AlAu6Pd (No. 139) was studied in r²SCAN+D3(BJ)-ATM, where its computed band gap E_g equals 0.0 eV.
Within DFT (LDA), F6InTl (No. 148) is found to have a computed band gap E_g of 2.6 eV.
Within vdW-DF-cx, Ba2GeS2Se2 (No. 11) is found to have a computed band gap E_g of 2.0 eV.
Experimentally, unstrained NTa (ε, hexagonal, P-62m) has a band gap of 0 eV (a metal, no gap). Within DFT-PBEsol, θ-NTa (No. 187) (-3.6% biaxial strain in the (10-10) plane) is found to have a computed band gap E_g of 0.0 eV.
Hf3Mn2Ag (P4/mmm) was studied in HSEsol, where its computed band gap E_g equals 0.0 eV.
Cd2Pb2Se5Sn (No. 2) was studied in SG4, where its computed band gap E_g equals 0.2 eV.
Within DFT-PBEsol, Sr2CuAuIn4 (Amm2) is found to have a computed band gap E_g of 0.0 eV.
Mn3AlTe6 (Pm) (at 3 GPa) was studied in PBEsol+DMFT, where its computed band gap E_g equals 0.0 eV.
Hg2S3TeZn2 (No. 160) (+0.5% biaxial strain in the (11-20) plane) was studied in DFT-HSE06, where its computed band gap E_g equals 0.0 eV.
Within rev-vdW-DF2, At2GeSc2 (No. 166) is found to have a computed band gap E_g of 0.0 eV.
Experimentally, B2Ta (phase not stated) has a band gap of 0 eV (metallic, no gap). B2Ta (No. 166) was studied in DFT-HSE06, where its computed band gap E_g equals 0.0 eV.
CoVAl (I4mm) (on the lattice of CoFeAl) was studied in AM05+SOC, where its computed band gap E_g equals 0.0 eV.
Within DFT-r2SCAN, LaY3Ge2Mo2O16 (C2) (+3% biaxial strain in the (010) plane, other dimensions held) is found to have a computed band gap E_g of 2.5 eV.
InN8ScY6 (No. 10) was studied in DFT-HSE06, where its computed band gap E_g equals 1.5 eV.
Co5MoPtTa (No. 123) (on the lattice of TaMoCo5Ni) was studied in DFT-PBEsol, where its computed band gap E_g equals 0.0 eV.
Experiment gives CdP2Si (I-42d) a band gap of 2.2 eV. Within GW (G0W0@r²SCAN), chalcopyrite CdP2Si is found to have a computed band gap E_g of 2.0 eV.
PbSi5Ge6 (P3m1) (at 1.5 GPa) was studied in DFT-HSE06, where its computed band gap E_g equals 0.0 eV.
Within DFT-HSE06, Ge2LaRu2Sr (No. 99) (+2.25% shear strain between [100] and [001]) is found to have a computed band gap E_g of 0.0 eV.
Experiment gives AgGaTe2 (I-42d) a band gap of 1.32 eV. Within DFT-HSE06, AgGaTe2 (No. 115) is found to have a computed band gap E_g of 0.5 eV.
C10H10O4Te2 (No. 2) (at 1.5 GPa) was studied in evGW0@r²SCAN, where its computed band gap E_g equals 4.6 eV.
CaCdOS (No. 186) (+1.5% uniaxial strain along [0001]) was studied in MN12-SX, where its computed band gap E_g equals 2.6 eV.
Within mBEEF, C4SiSn3 (No. 187) is found to have a computed band gap E_g of 0.0 eV.
Within DD-RSH-CAM, GaAsAl4N2P4 (Cm) is found to have a computed band gap E_g of 1.6 eV.
Ge2Si3 (Imma) (+2% biaxial strain in the (010) plane) was studied in DFT-HSE06, where its computed band gap E_g equals 0.9 eV.